Calculated properties

At the r²SCAN, for the best-conducting or the mean polarisation level, tetragonal Li₂PtH₂ in I4/mmm, No. 139 (wavelength: 633, thickness: 10) shows a lowest plasmon energy for the most conductive or the average polarisation of 3.60 eV. At the HSE level, tetragonal NaMgSb in P4/nmm, No. 129 shows a calculated band-gap energy of 1.60 eV. At the r²SCAN level, tetragonal ThIr₂Ge₂ in P4/nmm, No. 129 shows a volume of 18.4 Å³ per atom. At the r²SCAN+rVV10 level, zinc-blende cadmium telluride shows a volume of 34.6 Å³ per atom. Experimentally, CdTe (F-43m) has a volume of 34.01 Å³/atom (diffraction).